Simulation summary

Calculations on 4H-CdTe with PET-MAD-S 1.6 (machine-learned potential) yield an average volume per atom of 35.2 Å³/atom. Experimentally, CdTe (F-43m) has a volume of 34.01 Å³/atom (diffraction).